Simulation summary

| Compound | Space group | System | Method | Remark | Result | lab value |
|---|---|---|---|---|---|---|
| ordered NaBeAs<sub>0.5</sub>P<sub>0.5</sub> | C2/m, no. 12 | - | HSE06 | - | E<sub>f</sub> -0.51 eV per atom | - |
| BiSc<sub>3</sub>S<sub>2</sub>Te<sub>4</sub> | R3m, no. 160 | - | HSE06+D3(BJ) | - | volume per atom 26.5 Å3/atom | - |
| Sc<sub>2</sub>ZrAgCu<sub>2</sub>Al<sub>3</sub> | Amm2, no. 38 | - | r2SCAN | - | ρ(300 K) 44.8 μΩ cm | - |
| PtZrF<sub>6</sub> | R-3, no. 148 | - | r2SCAN | doubtful: the cell's symmetry or starting geometry may have kept it from a lower structure; without LO-TO splitting | highest Γ-point phonon frequency 632 cm^-1 | - |
| Cs<sub>3</sub>ClBr<sub>2</sub> | P-3m1, no. 164 | - | r2SCAN | - | volume per atom 46.9 Å3/atom | - |
| ordered LuGaPSb<sub>0.5</sub>As<sub>0.5</sub> | P2, no. 3 | on the lattice of In2Ga2P2SbAs | PET-OMAD-S (machine-learned potential) | - | lowest ω<sub>opt</sub>(Γ) (< 0 if imaginary) -35.03 cm^-1 | - |
| AgAuS | P21/m | +1% biaxial strain in the (100) plane | r²SCAN+rVV10 | - | volume per atom 22.1 Å3/atom | - |
| ZnO | - | -0.8% biaxial strain in the (10-10) plane | AM05 | - | energy difference ΔE with respect to the unstrained lattice 0.966 meV per atom; average in-plane stress (tensile positive) -1.697 GPa | - |
| TiNbPt<sub>6</sub> | P4/mmm, no. 123 | - | PET-MAD-S 1.6 (machine-learned potential) | - | E<sub>f</sub> -0.76 eV per atom | - |
| TiRuAuSn | I-4m2, no. 119 | - | PET-OMAD-S (machine-learned potential) | without LO-TO splitting | highest Γ-point phonon frequency 241 cm^-1 | - |
| BaSrCaSiCl2 | Imm2 | - | PBEsol | doubtful: it relaxed to a cell whose proportions differ from the given one's by over 8% | volume per atom 30.6 Å3/atom | - |
| ordered Ga<sub>0.25</sub>Al<sub>0.25</sub>In<sub>0.5</sub>As<sub>0.5</sub>P<sub>0.25</sub>Sb<sub>0.25</sub> | Pm, no. 6 | - | HSE06 | - | conduction-band effective mass 0.05 m_0 | - |
| HgSc₄As₄Se | R3m | uniaxial [112̄0] strain of +3% | HSE06 | - | calculated minimum direct energy gap 2.118 eV; energy difference ΔE with respect to the unstrained lattice 1.996 meV per atom; axial stress under uniaxial loading (tensile positive) 0.688 GPa | - |
| Pt2CuAl | Pmmm | - | PBEsol | - | density of states within about 0.2 eV of the Fermi energy 0.240 states/eV per atom; average band velocity magnitude at E<sub>F</sub> 8.428 10⁵ m/s; arithmetic mean of the Voigt and Reuss shear moduli 84.01 GPa; modulus of elasticity (Hill average) 223.7 GPa; Voigt-Reuss-Hill Poisson ratio ν<sub>VRH</sub> 0.331; aggregate compressional wave velocity V<sub>P</sub> 4.764 km/s | - |
| Lu<sub>2</sub>BiAsO<sub>8</sub> | C2, no. 5 | -1.2% biaxial strain in the (001) plane | HSE12 | - | calculated minimum direct energy gap 3.712 eV | - |
| ordered Sn<sub>0.5</sub>Si<sub>0.5</sub>P | Cm, no. 8 | - | HISS | - | calculated energy band gap 0.77 eV | - |
| ordered Sr<sub>0.5</sub>Ca<sub>0.5</sub>YAu<sub>2</sub>Zn<sub>2</sub> | C2/m, no. 12 | +2.4% biaxial strain in the (001) plane | PBEsol | - | energy difference ΔE with respect to the unstrained lattice 7.337 meV per atom; average in-plane stress (tensile positive) 2.273 GPa | - |
| ordered In<sub>0.2</sub>Ga<sub>0.8</sub>P<sub>0.4</sub>As<sub>0.6</sub> | R3m, no. 160 | at 4 GPa | HSE06 | - | calculated minimum direct energy gap 1.720 eV | - |
| Cs<sub>2</sub>H<sub>6</sub>GeO<sub>6</sub> | R-3, no. 148 | - | optPBE-vdW | - | volume per atom 12.8 Å3/atom | - |
| ordered Mg<sub>0.4</sub>Zn<sub>0.6</sub>S<sub>0.2</sub>Se<sub>0.8</sub> | Cm, no. 8 | - | MACE-MPA-0 (machine-learned potential) | - | volume per atom 24.3 Å3/atom | - |
| TiRh<sub>2</sub> | Cmmm, no. 65 | - | r2SCAN | without LO-TO splitting | highest Γ-point phonon frequency 278 cm^-1 | - |
| BaAu<sub>3</sub>In | I4mm, no. 107 | - | rev-vdW-DF2 | - | density of states within about 0.2 eV of the Fermi energy 0.398 states/eV per atom | - |
| BaAuPb<sub>3</sub> | I4mm, no. 107 | - | PBEsol | - | C<sub>33</sub> 64.83 GPa; C<sub>44</sub> 9.20 GPa; Voigt-Reuss-Hill Poisson ratio ν<sub>VRH</sub> 0.404; aggregate compressional wave velocity V<sub>P</sub> 2.426 km/s; polycrystalline transverse sound velocity 0.975 km/s; Debye temperature (elastic) 104.8 K | - |
| 1T-PtS2 | P-3m1 | - | optB88-vdW | - | volume per atom 19.1 Å3/atom | volume = 18.26 Å³/atom (diffraction) |